Calculations on ordered AlSb0.5P0.5 (space group No. 166) with GGA-PBEsol (remark: without LO-TO splitting) yield a highest-frequency Γ mode without LO–TO splitting of 309 cm⁻¹.
With GGA-PBEsol, we obtain for Heusler ScPd2Sn (space group Fm-3m) an elastic stiffness coefficient c44 of 67.85 GPa and a polycrystalline Poisson's ratio ν (Hill average) of 0.385.
In experiments on ZnO (P63mc), the electron mass is 0.24 m_e (298 K). Calculations on the zinc oxide ZnO with r²SCAN yield a conduction-band effective mass of 0.19 mₑ.
Experimentally, BaAg2As2 (I4/mmm) has a = 4.603, c = 10.867 Å (single crystal, 295 K, single-crystal and powder X-ray diffraction). With GGA-PBEsol, we obtain for the barium silver arsenide BaAg2As2 (space group No. 139) a D_calc of 7.409 g/cc, a mean nearest-neighbour distance of 2.812 Å, a cell parameter a of 4.483 Å, a c of 11.22 Å and a mean Ag-site bond distance (CN = 4) of 2.693 Å.